{"formula": "barium ruthenate", "sg": "P6_3mc, No. 186", "xc": "GGA-PBEsol", "mean atomic volume [Å³ per atom]": 14.2, "experiment": "BaRuO3 (R-3m): volume = 13.78 Å³/atom (diffraction)"}
{"formula": "Sr2Ag2PSb", "sg": "P-6m2, No. 187", "case": "+1.5% biaxial strain in the (10-10) plane", "xc": "HSE12s+SOC", "mean atomic volume [Å³ per atom]": 26.8}
{"formula": "Ga2Al3O8", "sg": "C2/m, No. 12", "case": "-0.5% uniaxial strain along [100]", "xc": "GGA-PBEsol", "mean atomic volume [Å³ per atom]": 9.8}
{"formula": "Ta2PtSiGe", "sg": "I4/m, No. 87", "xc": "N12", "mean atomic volume [Å³ per atom]": 15.4}
{"formula": "rock-salt thallium chloride", "sg": "Fm-3m, No. 225", "case": "+2% biaxial strain in the (110) plane", "xc": "HSE", "mean atomic volume [Å³ per atom]": 35.2, "experiment": "unstrained TlCl (Pm-3m): volume = 29.68 Å³/atom (diffraction)"}
{"formula": "HfNb2NiSi4", "sg": "Pm, No. 6", "xc": "GGA-PBEsol", "mean atomic volume [Å³ per atom]": 14.8}
{"formula": "CoAg2Cu3Sn6", "sg": "P3m1", "xc": "AM05", "mean atomic volume [Å³ per atom]": 19.2}
{"formula": "CoIn", "sg": "Pm-3m, No. 221", "xc": "HSE", "remark": "doubtful", "mean atomic volume [Å³ per atom]": 17.5}
{"formula": "LiAg2TaSe4", "sg": "I-4, No. 82", "case": "-1.5% uniaxial strain along [100]", "xc": "GGA-PBEsol", "mean atomic volume [Å³ per atom]": 25.1}
{"formula": "La3AsS3", "sg": "P2_1/m, No. 11", "case": "+1.6% uniaxial strain along [001]", "xc": "r2SCAN+SOC", "mean atomic volume [Å³ per atom]": 29.4}
{"formula": "Cs3RbNa2BiAs", "sg": "P3m1, No. 156", "xc": "MACE-MPA-0 (machine-learned potential)", "mean atomic volume [Å³ per atom]": 45.3}
{"formula": "Al5Ga3As6Sb2", "sg": "Cm, No. 8", "xc": "r²SCAN", "mean atomic volume [Å³ per atom]": 24.4}
{"formula": "ZrPtS4", "sg": "C2/m", "xc": "r2SCAN+D3(BJ)", "mean atomic volume [Å³ per atom]": 21.2}
{"formula": "C6F6", "sg": "P2_1/c, No. 14", "xc": "r2SCAN+D3(BJ)", "mean atomic volume [Å³ per atom]": 11.9, "experiment": "C6F6 (I41/a): volume = 12.62 Å³/atom (125 K, diffraction)"}
{"formula": "strontium aluminum niobate", "sg": "Fm-3m, No. 225", "xc": "MACE-MPA-0 (machine-learned potential)", "mean atomic volume [Å³ per atom]": 12.2}
{"formula": "Ag2CdZn3Ga2S8", "sg": "P1", "case": "+1.5% uniaxial strain along [010]", "xc": "GGA-PBEsol", "mean atomic volume [Å³ per atom]": 20.8}
{"formula": "Zr2TiWN4", "sg": "C2/m", "case": "-1% biaxial strain in the (100) plane", "xc": "r²SCAN", "mean atomic volume [Å³ per atom]": 10.8}
{"formula": "Ta3Ti2W3", "sg": "Immm", "case": "-0.8% uniaxial strain along [001]", "xc": "r²SCAN", "mean atomic volume [Å³ per atom]": 16.8}
{"formula": "Ta2V3W", "sg": "R-3m, No. 166", "case": "-1% biaxial strain in the (11-20) plane", "xc": "r²SCAN", "mean atomic volume [Å³ per atom]": 15.3}
{"formula": "Cd2LaAuTe4", "sg": "P2/m, No. 10", "xc": "r²SCAN", "mean atomic volume [Å³ per atom]": 29.9}
{"formula": "vanadium dioxide", "sg": "Fmm2, No. 42", "xc": "r2SCAN+D3(BJ)", "mean atomic volume [Å³ per atom]": 10.4, "experiment": "VO2 (P21/c): volume = 9.79 Å³/atom (diffraction)"}
{"formula": "V3AuN", "sg": "Pm-3m, No. 221", "xc": "SevenNet-0 (machine-learned potential)", "mean atomic volume [Å³ per atom]": 12.5}
{"formula": "Hf2InSi2", "sg": "Immm, No. 71", "xc": "PET-OMat-S (machine-learned potential)", "mean atomic volume [Å³ per atom]": 18.5}
{"formula": "Si4H8N2S2", "sg": "C2/c, No. 15", "xc": "r2SCAN+rVV10", "mean atomic volume [Å³ per atom]": 13.8}